DFT results

We ran DFT-r2SCAN on trigonal Al3 In1 N6 Sc2 (P-3m1, trigonal) (remark: without LO-TO splitting) and found that its highest optical phonon frequency at Γ is 759 1/cm.

When tetragonal Ga2 Po1 S4 (I4/m, tetragonal) is calculated with optB88-vdW, the bulk modulus B is 28 GPa.

We ran Tersoff (force field) on tetragonal ordered Ge₀.₁₂₅Si₀.₈₇₅ (I-42m, tetragonal) (+1% biaxial strain in the (001) plane) and found that its total energy per atom referenced to zero strain is 1.782 meV per atom and its average in-plane stress (tensile positive) is 1.394 GPa.

We ran DFT-HSE06 on RuRh (Pmmn) (on the lattice of RuPt) and found that its computed band gap is 0.00 eV.

When MgCd2BeSe4 (Pm) is calculated with DFT-r2SCAN, the static k value is 8.9.

When orthorhombic As1 B5 N3 P1 (Imm2, orthorhombic) (+0.75% shear strain between [001] and [100]) is calculated with r²SCAN0, the computed band gap is 2.12 eV.

When Sr6AlFeO2 (Fm-3m) is calculated with PBEsol+SOC (remark: doubtful: the cell and its end members may not have kept one structure), the alloy formation enthalpy from the Pm-3m parent compounds Sr₃AlO and Sr₃FeO is 5.169 meV per atom.

We ran DFT-HSE06 on orthorhombic cadmium selenide (Pmmn, orthorhombic) and found that its computed smallest valence-to-conduction band gap at the same k-point is 1.593 eV. When CdSe (wurtzite, P63mc) is measured, the band gap is 1.73 eV.

We ran DFT-r2SCAN on LuNbO4 (Cmc21) and found that its static k value is 29.9. In experiments on LuNbO4 (C2/c), the static permittivity is 17.4 (ceramic, microwave frequency (GHz)).

We ran DFT-PBEsol on Zn4S3O (P63mc) and found that its directionally averaged lattice thermal conductivity κL at room temperature is 20.58 W m⁻¹ K⁻¹, its lattice thermal conductivity κ⊥ (normal to c) at room temperature is 19.49 W m⁻¹ K⁻¹, its lattice contribution to the c-axis thermal conductivity at room temperature is 22.76 W m⁻¹ K⁻¹ and its mean phonon thermal conductivity κph at room temperature, excluding phonon-isotope scattering is 21.68 W m⁻¹ K⁻¹.

We ran r²SCAN+SOC on orthorhombic Au6 Hg2 Pt3 Zn1 (Cmm2, orthorhombic) (-2% biaxial strain in the (100) plane) and found that its electronic density of states near the Fermi level (within about 0.4 eV) is 0.308 states/eV per atom.

When rhombohedral Ba2 Rh2 Zn1 (R-3m, rhombohedral) is calculated with SevenNet-0 (machine-learned potential) (remark: doubtful: it relaxed to a cell whose proportions differ from the given one's by over 8%), the formation enthalpy is -0.45 eV/atom.

When tetragonal Ga2 Mg6 Sr1 (P4/mmm, tetragonal) is calculated with SCAN, the electronic density of states near the Fermi level (within about 0.4 eV) is 0.367 states/eV per atom.

When monoclinic Cu1 Rb1 Se1 Te2 (C2/c, monoclinic) is calculated with MACE-MPA-0 (machine-learned potential) (remark: doubtful: the cell is unstable against strain in DFT), the bulk modulus B is 28 GPa.

When 3R-silver gallium oxide is calculated with DFT-HSE06, the length of lattice vector a is 2.997 angstrom, the unit cell dimension c is 18.56 angstrom, the density is 7.230 g/cc, the nearest-neighbor distance averaged over all atoms is 2.022 angstrom, the minimum distance from Ga to its nearest neighbors is 1.997 angstrom and the maximum distance from Ga to its first-shell neighbors is 1.997 angstrom. In experiments on AgGaO2 (R-3m), a = 2.989, c = 18.523 Å (3-layer polytype, powder XRD).

When MgCu2SnSSe3 (Cm) is calculated with DFT-r2SCAN, the atomic volume is 23.1 Å3/atom.

When Sr2CuZn (Amm2) (on the lattice of Sr2IrZn) is calculated with DFT-r2SCAN, the electronic density of states near the Fermi level (within about 0.2 eV) is 0.626 states/eV per atom, the average Fermi velocity is 4.428 10⁵ m/s, the ħω_p (directional average) is 4.133 eV and the bulk resistivity × MFP, directional mean is 17.60 10⁻¹⁶ Ω m².

We ran DFT-PBEsol on Nd2PSb (P4/mmm) (on the lattice of La2PSb) (remark: doubtful) and found that its electronic density of states near the Fermi level (within about 0.2 eV) is 2.483 states/eV per atom.

We ran DFT-r2SCAN on orthorhombic Ag1 Al3 (Pmmm, orthorhombic) (remark: doubtful: two programs disagree under PBEsol) and found that its unit cell dimension c is 5.766 angstrom.

We ran MACE-MPA-0 (machine-learned potential) on orthorhombic Al1 N3 Zr2 (Immm, orthorhombic) and found that its formation enthalpy is -1.37 eV/atom.

When Mo3Si4 (I4/mmm) is calculated with DFT-r2SCAN, the density is 6.937 g/cc, the nearest-neighbor distance averaged over all atoms is 2.576 angstrom, the length of lattice vector a is 3.184 angstrom, the unit cell dimension c is 18.89 angstrom and the average distance from the Mo site to its first coordination shell is 2.776 angstrom.

When Sc2AsSe (P4/mmm) is calculated with rev-vdW-DF2, the electronic density of states near the Fermi level (within about 0.2 eV) is 0.408 states/eV per atom and the average Fermi velocity is 6.025 10⁵ m/s.

We ran DFT-r2SCAN on monoclinic Pb4 S1 Se2 Te1 (P2/m, monoclinic) (-0.8% biaxial strain in the (001) plane) and found that its maximum distance from S to its first-shell neighbors is 3.065 angstrom and its lattice strain Δd/d0 of the (001) planes is 0.834 %.

We ran r²SCAN+D4+SOC on Ag2O3 (Fdd2) (+3% uniaxial strain along [001], other dimensions held) and found that its total energy per atom referenced to zero strain is 2.914 meV per atom and its uniaxial stress σ (positive in tension) is 2.446 GPa.